[PBEsol] wurtzite GaSb (remark: without LO-TO splitting): highest Γ-point phonon frequency = 224 1/cm; vs measured: GaSb (zinc blende, F-43m): highest zone-centre phonon 225.6 cm⁻¹ (Raman scattering)
[LDA] Ru3Pt [No. 221], in the unit cell of Fe3Pt: near-Fermi-level density of states (DOS, window half-width ≈ 0.2 eV) = 0.689 states/eV per atom, average band velocity magnitude at EF = 8.454 10⁵ m/s
[PBE] Ba3W2O8 [R-3m]: cell volume per atom = 17.9 Å^3/atom
[AM05] BaZrPI [No. 160], biaxial ε∥ = -2.4%, (10-10) plane: calculated bandgap = 0.00 eV
[PBEsol] AgAl3 [No. 123]: near-Fermi-level density of states (DOS, window half-width ≈ 0.2 eV) = 0.308 states/eV per atom
[PBEsol] rocksalt LaSe [No. 225], at a pressure of 6 GPa: cell volume per atom = 25.5 Å^3/atom; vs measured: LaSe (Fm-3m) at ambient pressure: volume 27.82 Å³/atom (diffraction)
[r2SCAN] MoReS3Se [P3m1], +3% biaxial strain in the (0001) plane: near-Fermi-level density of states (DOS, window half-width ≈ 0.2 eV) = 0.577 states/eV per atom
[PBEsol] B2 CoFe [No. 221]: total magnetic moment per atom = 2.25 μB/atom; vs measured: saturation moment per atom 2.35 μB (CuZn type, 0 K, ordered state)
[PBE] H2NiSO5 [C2/c], +1% uniaxial strain along [001]: lattice constant a = 6.755 angstrom, b-axis lattice constant = 7.788 angstrom, c-axis lattice parameter = 7.567 angstrom, calculated density = 3.221 g cm⁻³, average nearest-neighbor distance = 1.392 angstrom, shortest center-to-vertex distance in the S coordination polyhedron = 1.479 angstrom; vs measured: H2NiSO5 (monoclinic kieserite type (alpha), C2/c): a = 6.829, b = 7.605, c = 7.463 Å (single crystal, 293 K, C2/c setting, single-crystal XRD, on the paper's own axes); unstrained H2NiSO5 (monoclinic, C2/c): density 3.357 g/cm³ (293 K, X-ray density, powder X-ray diffraction)
[PBE] Fe2Co2PtNi7 [Pmm2], +4.5% biaxial strain in the (001) plane: total magnetic moment per atom = 1.14 μB/atom
[PBE] ordered Hf0.5Zr0.5O2 [No. 115], at a pressure of 3 GPa: min. optical phonon freq. at Γ (imag. as negative) = 78.53 1/cm, one-third of the trace of the high-frequency dielectric tensor = 5.275, directionally averaged long-wavelength refractive index = 2.297, birefringence n∥ − n⊥ relative to the optic axis = -0.127
[PBEsol] AuLiGa [No. 216]: cell volume per atom = 18.1 Å^3/atom
[MACE-MPA-0 (machine-learned potential)] ordered LiTa0.5Nb0.5O3 [No. 146]: cell volume per atom = 11.0 Å^3/atom
[PBEsol] Mg2HgSe2S [No. 36]: CBM effective mass = 0.17 mₑ
[GLLB-SC] ordered Ge0.25Si0.75O2 [No. 10], biaxial ε∥ = -1%, (001) plane: CBM effective mass = 0.52 mₑ
[SevenNet-l3i5 (machine-learned potential)] MnZnO2 [No. 156], biaxial ε∥ = +3%, (0001) plane: energy relative to the unstrained structure = 8.955 meV/atom, mean in-plane stress (negative in compression) = 3.505 GPa
[rev-vdW-DF2] h-BN, biaxial ε∥ = -1.2%, (0001) plane: lattice constant a = 2.480 angstrom, c-axis lattice parameter = 6.535 angstrom, calculated density = 2.368 g cm⁻³, average nearest-neighbor distance = 1.432 angstrom, shortest center-to-vertex distance in the B coordination polyhedron = 1.432 angstrom, maximum first-shell bond length around boron = 1.432 angstrom; vs measured: unstrained BN (hexagonal (h-BN), P63/mmc): a = 2.504, c = 6.661 Å; unstrained BN (hexagonal h-BN, P63/mmc): density 2.286 g/cm³ (X-ray)
[PBE] B2 NiAl [No. 221]: bulk elastic modulus = 160 GPa; vs measured: bulk modulus 166 GPa
[PBE] YF3 [No. 221] (remark: doubtful): min. optical phonon freq. at Γ (imag. as negative) = 96.46 1/cm
[PET-OMAD-S (machine-learned potential)] Pd5PtGe3 [No. 38], biaxial ε∥ = +1.5%, (001) plane: cell volume per atom = 15.0 Å^3/atom
[r2SCAN] MnSTe [P-6m2]: near-Fermi-level density of states (DOS, window half-width ≈ 0.2 eV) = 0.403 states/eV per atom, spin polarization ratio near the Fermi energy = 39.73 %, max. atomic spin moment ms = 3.350 μB
[MACE-MPA-0 (machine-learned potential)] GeBi2Te4 [I-4m2]: cell volume per atom = 33.9 Å^3/atom; vs measured: GeBi2Te4 (R-3m): volume 29.61 Å³/atom (diffraction)
[LDA] ScB2Sb3 [No. 187]: near-Fermi-level density of states (DOS, window half-width ≈ 0.4 eV) = 0.498 states/eV per atom
[PBE] Mn6RuPdN2 [No. 123], biaxially strained by +1.5% in the (001) plane, cell otherwise fixed (remark: doubtful): near-Fermi-level density of states (DOS, window half-width ≈ 0.2 eV) = 0.775 states/eV per atom, spin polarization ratio near the Fermi energy = 15.58 %, max. atomic spin moment ms = 2.911 μB, energy relative to the unstrained structure = 5.902 meV/atom, mean in-plane stress (negative in compression) = 5.001 GPa
[LDA] TiSnS3Se [No. 156] (remark: doubtful: it includes the strain energy of another functional's geometry): heat of formation = -0.95 eV per atom
[HSE06@PBE] SiS2 [No. 5]: calculated bandgap = 3.34 eV
[PBEsol] alpha-Li2O, biaxial ε∥ = +3.6%, (110) plane: cell volume per atom = 8.5 Å^3/atom; vs measured: unstrained Li2O (Fm-3m): volume 8.23 Å³/atom (diffraction)
[PBEsol+SOC] purple plague (AuAl2) [No. 225], +0.75% [001] uniaxial strain: calculated bandgap = 0.00 eV; vs measured: unstrained AuAl2 (Fm-3m): band gap 0 eV (a metal, no gap)
[PET-OMat-S (machine-learned potential)] KAuMnS2 [No. 119] (remark: not the ground state; without LO-TO splitting): highest Γ-point phonon frequency = 249 1/cm
[PBEsol] SrSc2TiO6 [No. 26]: cell volume per atom = 11.6 Å^3/atom
[HSE06@PBE] SiO2 [No. 33], biaxial ε∥ = -3%, (001) plane: calculated direct gap Eg,dir = 7.538 eV; vs measured: unstrained SiO2 (P42/mnm): optical gap 8.75 eV (single crystal, 290 K, optical absorption threshold)
[MACE-MPA-0 (machine-learned potential)] BiScO3 [P4mm], at 8 GPa (remark: without LO-TO splitting): highest Γ-point phonon frequency = 630 1/cm